PBE0@PBE run on ordered Hf₀.₂₅Zr₀.₇₅Se₂ (P4̄m2, no. 115), external pressure of 0.5 GPa (remark: doubtful: the step to a band edge, which was taken from another method's bands, may not hold here) finished: calculated band gap E_g = 1.73 eV
DFT-LDA run on NiFe (Pmmn, no. 59), (001) in-plane biaxial strain of -1% finished: electronic density of states near the Fermi level (within about 0.2 eV) = 0.957 states/eV per atom, mean carrier speed at the Fermi energy = 2.657 10⁵ m/s, spin polarisation near the Fermi level = -34.08 %, largest atomic spin magnetic moment = 2.456 Bohr magnetons; vs measured: unstrained NiFe (alloy, Fm-3m): ordered moment = 2.6 μB (for Fe, neutron diffuse scattering)
DFT (PBEsol) run on Sc₄In₃YN₈ (Pm, no. 6) finished: E_f = -1.19 eV atom⁻¹
HSE06@PBE run on Ca3PSb (Pmm2) (remark: doubtful: the step to a band edge, which was taken from another method's bands, may not hold here) finished: calculated band gap E_g = 0.94 eV
WC run on 3R-LiTiS2 (R-3m) (remark: doubtful) finished: largest atomic spin magnetic moment = 0.000 Bohr magnetons
DFT (PBEsol) run on CaCu5-type LaCo₅ (P6/mmm, no. 191), +1% [11̄00] uniaxial strain finished: average volume per atom = 13.9 Å^3/atom; vs measured: unstrained LaCo5 (P6/mmm): volume = 14.96 Å³/atom (diffraction)
DFT (PBEsol) run on WC-type WN, +1% [11̄00] uniaxial strain finished: lattice parameter a = 2.867 Å, c = 2.868 Å, crystallographic density D_x = 16.18 g/cm³, nearest-neighbor distance averaged over all atoms = 2.184 Å, min. W–1NN distance = 2.184 Å, distance from W to its farthest first-shell neighbor = 2.192 Å; vs measured: unstrained WN (delta, hexagonal, P-6m2): a = 2.893, c = 2.826 Å; unstrained WN (hexagonal, P-6m2): density = 15940 kg/m³
DFT (PBE) run on Sc₂Hf₂Al₃ (P6/mmm, no. 191) finished: electronic density of states near the Fermi level (within about 0.2 eV) = 0.817 states/eV per atom
PBE0@PBE run on KPO₃ (R3m, no. 160), external pressure of 2 GPa finished: calculated direct gap E_g,dir = 6.052 eV
DFT (PBEsol) run on chalcopyrite MgSiN₂, -0.5% [001] uniaxial strain finished: lattice parameter a = 4.618 Å, c = 7.951 Å, crystallographic density D_x = 3.150 g/cm³, nearest-neighbor distance averaged over all atoms = 1.839 Å, min. Mg–1NN distance = 2.098 Å, distance from Mg to its farthest first-shell neighbor = 2.098 Å; vs measured: unstrained MgSiN2 (Pna21): density = 3140 kg/m³ (ceramic, 300 K)
DFT (PBE) run on HfSiC₂ (P3m1, no. 156) finished: m_e* = 0.60 m₀
DFT (PBEsol) run on elpasolite K₂NaAlF₆ finished: calculated band gap E_g = 7.03 eV
HSE03 run on SnBiSbSe₄, 2D sheet finished: calculated direct gap E_g,dir = 1.067 eV
DFT (PBEsol) run on Ni4Au3Ag2Sn3 (P-3m1) finished: crystallographic density D_x = 12.38 g/cm³, nearest-neighbor distance averaged over all atoms = 2.622 Å, lattice parameter a = 4.423 Å, c = 11.06 Å, average distance from the Ni site to its first coordination shell = 2.802 Å
PET-OMat-S (machine-learned potential) run on FeSi2 (P4/mmm) finished: softest optical mode frequency at q = 0 (negative if unstable) = 214.3 cm⁻¹
HSE06@PBE run on zinc blende BP (F4̄3m, no. 216), -4.5% [111] uniaxial strain, lateral dimensions fixed finished: calculated direct gap E_g,dir = 3.823 eV; vs measured: BP (F-43m): smallest direct gap = 4.25 eV (film, photo- and electroreflectance)